{"compound": "AgGaTe₂", "space_group": "I-42d", "method": "GGA-PBEsol", "Hill shear modulus [GPa]": 18.14, "E_VRH [GPa]": 48.45, "elastic stiffness constant C11 [GPa]": 65.74, "elastic stiffness constant C12 [GPa]": 41.60, "elastic stiffness constant C13 [GPa]": 41.48}
{"compound": "Ta₂RuAg", "space_group": "I4/mmm", "method": "PET-OMAD-S (machine-learned potential)", "Hill shear modulus [GPa]": 43.36, "E_VRH [GPa]": 121.9, "elastic stiffness constant C11 [GPa]": 223.7, "elastic stiffness constant C12 [GPa]": 218.1, "elastic stiffness constant C13 [GPa]": 186.0, "elastic stiffness constant C33 [GPa]": 333.3}
{"compound": "wurtzite MgTe", "space_group": "P6₃mc", "method": "GGA-PBEsol", "Hill shear modulus [GPa]": 11.17, "E_VRH [GPa]": 30.38, "elastic stiffness constant C11 [GPa]": 52.28, "elastic stiffness constant C12 [GPa]": 30.54, "elastic stiffness constant C13 [GPa]": 26.20}
{"compound": "antifluorite K₂S", "method": "GGA-PBEsol", "Hill shear modulus [GPa]": 10.16, "E_VRH [GPa]": 26.22, "elastic stiffness constant C11 [GPa]": 36.79, "elastic stiffness constant C12 [GPa]": 12.81, "elastic stiffness constant C44 [GPa]": 9.10, "polycrystalline Poisson's ratio ν (Hill average)": 0.290}
{"compound": "beta-cristobalite SiO₂", "space_group": "I-42d", "system": "external pressure of 2 GPa", "method": "GGA-PBEsol", "Hill shear modulus [GPa]": 28.31, "E_VRH [GPa]": 64.04, "elastic stiffness constant C11 [GPa]": 80.69, "elastic stiffness constant C12 [GPa]": -28.29, "elastic stiffness constant C13 [GPa]": 22.96, "experiment": "SiO2 (amorphous) at ambient pressure: Young's modulus 72.4 GPa (fiber); SiO2 (amorphous, glass) at ambient pressure: shear modulus 31 GPa"}
{"compound": "alpha-MgH₂", "method": "GGA-PBEsol", "Hill shear modulus [GPa]": 32.64, "E_VRH [GPa]": 80.86, "elastic stiffness constant C11 [GPa]": 68.61, "elastic stiffness constant C12 [GPa]": 41.10, "elastic stiffness constant C13 [GPa]": 31.13}
{"compound": "HfZr3N4", "space_group": "P4/mmm", "method": "SevenNet-0 (machine-learned potential)", "Hill shear modulus [GPa]": 99.88, "E_VRH [GPa]": 266.4, "elastic stiffness constant C11 [GPa]": 392.1, "elastic stiffness constant C12 [GPa]": 241.5, "elastic stiffness constant C13 [GPa]": 167.0, "elastic stiffness constant C33 [GPa]": 468.7}
{"compound": "LaYSn₆", "space_group": "Fm-3m", "method": "PET-OMAD-S (machine-learned potential)", "Hill shear modulus [GPa]": 14.20, "E_VRH [GPa]": 39.38, "ω_max(Γ) of the simulation cell [cm⁻¹]": 153.1, "energy of mixing ΔE_mix (reference states: LaSn₃ and YSn₃, both in space group Pm-3m) [meV/atom]": 6.683, "polycrystalline Poisson's ratio ν (Hill average)": 0.386}
{"compound": "CdHg₃S₄", "space_group": "Cm", "method": "GGA-PBEsol", "Hill shear modulus [GPa]": 16.04, "E_VRH [GPa]": 44.20, "ω_max(Γ) of the simulation cell [cm⁻¹]": 288.6, "energy of mixing ΔE_mix (reference states: CdS and HgS, both in space group P63mc) [meV/atom]": 2.261, "polycrystalline Poisson's ratio ν (Hill average)": 0.378, "longitudinal acoustic velocity (polycrystalline average) [km s⁻¹]": 3.438}
{"compound": "MgS", "space_group": "P63mc", "method": "PET-OMAD-S (machine-learned potential)", "Hill shear modulus [GPa]": 16.62, "E_VRH [GPa]": 45.35, "elastic stiffness constant C11 [GPa]": 79.54, "elastic stiffness constant C12 [GPa]": 48.16, "elastic stiffness constant C13 [GPa]": 40.59, "elastic stiffness constant C33 [GPa]": 82.94}
{"compound": "Ga₂AlNAs₂", "space_group": "I-4m2", "method": "GGA-PBEsol", "Hill shear modulus [GPa]": 46.13, "E_VRH [GPa]": 118.3, "elastic stiffness constant C11 [GPa]": 162.6, "elastic stiffness constant C12 [GPa]": 44.44, "elastic stiffness constant C13 [GPa]": 67.29, "elastic stiffness constant C33 [GPa]": 132.1}
{"compound": "SiGe₃O₈", "space_group": "Immm", "method": "PET-OMAD-S (machine-learned potential)", "Hill shear modulus [GPa]": 140.2, "E_VRH [GPa]": 351.1, "ω_max(Γ) of the simulation cell [cm⁻¹]": 838.4, "energy of mixing ΔE_mix (reference states: GeO₂ and SiO₂, both in space group P42/mnm) [meV/atom]": 16.76, "polycrystalline Poisson's ratio ν (Hill average)": 0.252, "longitudinal acoustic velocity (polycrystalline average) [km s⁻¹]": 8.585}
{"compound": "HfZrSi₂O₈", "space_group": "I-4m2", "method": "GGA-PBEsol", "Hill shear modulus [GPa]": 106.3, "E_VRH [GPa]": 276.0, "ω_max(Γ) of the simulation cell [cm⁻¹]": 1008, "energy of mixing ΔE_mix (reference states: HfSiO₄ and ZrSiO₄, both in space group I41/amd) [meV/atom]": 0.502, "polycrystalline Poisson's ratio ν (Hill average)": 0.298, "longitudinal acoustic velocity (polycrystalline average) [km s⁻¹]": 7.974}
{"compound": "c-BAs", "method": "PET-OMAD-S (machine-learned potential)", "Hill shear modulus [GPa]": 107.7, "E_VRH [GPa]": 254.8, "elastic stiffness constant C11 [GPa]": 243.3, "elastic stiffness constant C12 [GPa]": 79.04, "elastic stiffness constant C44 [GPa]": 129.2, "polycrystalline Poisson's ratio ν (Hill average)": 0.183, "experiment": "shear modulus 128 GPa (cubic), Young's modulus 388 GPa (cubic, single crystal), C11 285 GPa (zinc blende, single crystal, surface acoustic waves and picosecond ultrasonics), C12 79.5 GPa (zinc blende, single crystal, from C11 and literature bulk modulus), C44 173 GPa (single crystal, 295 K, picosecond interferometry), Poisson's ratio 0.22 (cubic)"}
{"compound": "scheelite-type BaWO₄", "method": "PET-OMAD-S (machine-learned potential)", "Hill shear modulus [GPa]": 24.42, "E_VRH [GPa]": 64.52, "elastic stiffness constant C11 [GPa]": 93.79, "elastic stiffness constant C12 [GPa]": 56.42, "elastic stiffness constant C13 [GPa]": 41.49, "elastic stiffness constant C33 [GPa]": 80.44}
{"compound": "villiaumite (NaF)", "method": "PET-OMAD-S (machine-learned potential)", "Hill shear modulus [GPa]": 31.29, "E_VRH [GPa]": 76.54, "elastic stiffness constant C11 [GPa]": 97.93, "elastic stiffness constant C12 [GPa]": 20.11, "elastic stiffness constant C44 [GPa]": 27.04, "polycrystalline Poisson's ratio ν (Hill average)": 0.223, "experiment": "shear modulus 31 GPa (rocksalt), Young's modulus 76 GPa, C11 108.5 GPa (4.2 K), C12 21.05 GPa (300 K, ultrasonic pulse-echo), C44 28 GPa (300 K), Poisson's ratio 0.24 (cubic, polycrystal, 293 K)"}
{"compound": "InAl₂N₃", "space_group": "I-4m2", "method": "GGA-PBEsol", "Hill shear modulus [GPa]": 87.90, "E_VRH [GPa]": 226.3, "elastic stiffness constant C11 [GPa]": 330.3, "elastic stiffness constant C12 [GPa]": 60.33, "elastic stiffness constant C13 [GPa]": 145.6}
{"compound": "rock-salt SrTe", "space_group": "Fm-3m", "method": "GGA-PBE", "Hill shear modulus [GPa]": 20.17, "E_VRH [GPa]": 50.13, "elastic stiffness constant C11 [GPa]": 75.07, "elastic stiffness constant C12 [GPa]": 11.19, "elastic stiffness constant C44 [GPa]": 14.70}
{"compound": "Ti3RuOs2", "space_group": "P-3m1", "method": "PET-OMAD-S (machine-learned potential)", "Hill shear modulus [GPa]": 114.0, "E_VRH [GPa]": 292.4, "ω_max(Γ) of the simulation cell [cm⁻¹]": 282.9, "energy of mixing ΔE_mix (reference states: TiOs and TiRu, both in space group Pm-3m) [meV/atom]": -0.156, "polycrystalline Poisson's ratio ν (Hill average)": 0.283, "longitudinal acoustic velocity (polycrystalline average) [km s⁻¹]": 5.570}
{"compound": "ZnHg₃Se₄", "space_group": "P-43m", "method": "GGA-PBEsol", "Hill shear modulus [GPa]": 16.69, "E_VRH [GPa]": 45.44, "ω_max(Γ) of the simulation cell [cm⁻¹]": 195.8, "energy of mixing ΔE_mix (reference states: ZnSe and HgSe, both in space group F-43m) [meV/atom]": 11.17, "polycrystalline Poisson's ratio ν (Hill average)": 0.361, "longitudinal acoustic velocity (polycrystalline average) [km s⁻¹]": 3.198}
{"compound": "WGeSi", "space_group": "P4/nmm", "method": "PET-OMat-S (machine-learned potential)", "Hill shear modulus [GPa]": 129.2, "E_VRH [GPa]": 311.8, "elastic stiffness constant C11 [GPa]": 311.6, "elastic stiffness constant C12 [GPa]": 135.8, "elastic stiffness constant C13 [GPa]": 87.88, "elastic stiffness constant C33 [GPa]": 345.6}
{"compound": "K4Cl3F", "space_group": "Pm-3m", "method": "GGA-PBEsol", "Hill shear modulus [GPa]": 11.13, "E_VRH [GPa]": 28.30, "ω_max(Γ) of the simulation cell [cm⁻¹]": 181.4, "polycrystalline Poisson's ratio ν (Hill average)": 0.271, "longitudinal acoustic velocity (polycrystalline average) [km s⁻¹]": 4.118, "S-wave velocity of the polycrystalline material [km s⁻¹]": 2.307}
{"compound": "A15 Mo3Si", "space_group": "Pm-3n", "method": "GGA-PBEsol", "Hill shear modulus [GPa]": 142.1, "E_VRH [GPa]": 362.6, "elastic stiffness constant C11 [GPa]": 507.1, "elastic stiffness constant C12 [GPa]": 151.6, "elastic stiffness constant C44 [GPa]": 122.2, "polycrystalline Poisson's ratio ν (Hill average)": 0.276, "experiment": "Young's modulus 294.2 GPa (293 K), C11 505 GPa (single crystal, nanoindentation), C44 130 GPa (single crystal, nanoindentation)"}
{"compound": "NbMoGe4", "space_group": "P4/mmm", "method": "PET-OMat-S (machine-learned potential)", "Hill shear modulus [GPa]": 105.7, "E_VRH [GPa]": 252.9, "elastic stiffness constant C11 [GPa]": 234.0, "elastic stiffness constant C12 [GPa]": 116.4, "elastic stiffness constant C13 [GPa]": 64.97, "elastic stiffness constant C33 [GPa]": 288.7}